Calculated properties

BaBS₃ in P1 was studied in RS-DDH, where its theoretical widest gap in the density of states around E_F equals 3.239 eV and its theoretical ε(lowest unoccupied) − ε(highest occupied) equals 3.239 eV.

The point defect Te_Se (site 3 of 4) in ZnCd₂SSe₂ in Pm (1 in 8) was studied in PBE0, where its theoretical widest gap in the density of states around E_F equals 2.203 eV and its theoretical ε(lowest unoccupied) − ε(highest occupied) equals 2.203 eV.

Within PBEsol+D3(BJ), MgP₂ in Cmce is found to have a theoretical widest gap in the density of states around E_F of 0.627 eV and a theoretical ε(lowest unoccupied) − ε(highest occupied) of 0.627 eV.

The point defect Sb_Ge in phenacite-type zinc germanate (1 in 6) was studied in DFT-r2SCAN, where its theoretical widest gap in the density of states around E_F equals 2.114 eV and its theoretical ε(lowest unoccupied) − ε(highest occupied) equals 0.000 eV. Measurements on undoped Zn2GeO4 (R-3) find a band gap of 4.9 eV (300 K).

The point defect Se_Te in AlCsTe₂ in C2/c (1 in 24) was studied in DFT-r2SCAN, where its theoretical widest gap in the density of states around E_F equals 2.457 eV and its theoretical ε(lowest unoccupied) − ε(highest occupied) equals 2.457 eV.

The point defect Ga_Si (site 2 of 3) in Si₇CGe₆ in R3 (1 in 14) was studied in DFT-r2SCAN, where its theoretical widest gap in the density of states around E_F equals 0.695 eV and its theoretical ε(lowest unoccupied) − ε(highest occupied) equals 0.000 eV.

Within DFT (LDA), the point defect H_O (5-fold site) in yttrium orthoaluminate perovskite (8.33% H) is found to have a theoretical widest gap in the density of states around E_F of 4.041 eV and a theoretical ε(lowest unoccupied) − ε(highest occupied) of 0.120 eV.

Within DD-RSH-CAM, the point defect Ir_In in GaInS₃ in P6₁ (1 in 6) is found to have a theoretical widest gap in the density of states around E_F of 1.594 eV and a theoretical ε(lowest unoccupied) − ε(highest occupied) of 1.594 eV. As measured, undoped GaInS3 (P61) has a band gap of 2.73 eV (imaging spectroscopic ellipsometry).